DFT results

Y₄AsP₂ (space group C2/c); r2SCAN; net magnetic moment: 0.0 μB/atom
KAuCl4 (space group I4/mcm); PBE; volume: 31 Å³/atom; vs experiment: KAuCl4 (P21/c): volume 27.61 Å³/atom (diffraction)
MnTeBr6 (space group R3); r2SCAN+U+rVV10; volume: 31 Å³/atom
ordered Ba₀.₅Sr₀.₅S₂ (space group C2), start: r²SCAN; GW (G0W0@r2SCAN); computed band gap: 3.4 eV
Fe₄LiAs₄ (space group P4mm); r2SCAN; density: 4.93 g/cm³; energy above competing phases: 127 meV/atom; cohesive energy: 3.63 eV/atom; states at Fermi level: 0.36 per eV per atom
Al₃TaB₅ (space group P3̄m1); PBE; net magnetic moment: 0.0 μB/atom
Sc₂LiSbO₆ (space group P2₁/c); r2SCAN; computed band gap: 4.3 eV
La4N2S3 (space group C2/m); PBE; net magnetic moment: 0.0 μB/atom
HfCoF₆ (space group Fm3̄m); r2SCAN; computed least direct gap: 1.95 eV
Mg2Al2SbN5 (space group P21); r2SCAN+rVV10; volume: 12 Å³/atom
PtMnK₄S₄ (space group C2/c); r2SCAN; density: 3.53 g/cm³; cohesive energy: 3.58 eV/atom
VCrTl₂Cl₆ (space group C2); r2SCAN; largest atomic moment: 3.35 μB; magnetisation: 0.00 T; lead of parallel spins over the best other order: -88 meV per magnetic atom